Computed values

Mg4CuAg3Sb4 (P-43m) by HSE06 hybrid DFT => calculated band gap Eg 0.00 eV
Ba6PbO8 (Fm-3m) by HSE06 hybrid DFT => calculated band gap Eg 2.36 eV
CuAsTe (#62) by HSE06 hybrid DFT => calculated band gap Eg 0.00 eV
α-PbO2-type tin(IV) oxide by HSE06 hybrid DFT => calculated band gap Eg 3.22 eV; vs experiment: SnO2 (Pbcn): band gap = 3.74 eV (film, optical transmission)
Cs2MgHgCdTe4 (I222) by an optimally tuned hybrid with spin-orbit coupling => calculated band gap Eg 2.67 eV
Ti2Ta3V3O16 (P-1) by r2SCAN meta-GGA => calculated band gap Eg 0.50 eV
Al2O3 (aluminium oxide) (#160) by HSE06 hybrid DFT => calculated band gap Eg 6.07 eV; vs experiment: Al2O3 (sapphire, R-3c): band gap = 9.0 eV (300 K)
GaAlSb2 (R3m) by HSE06+D3 => calculated band gap Eg 1.21 eV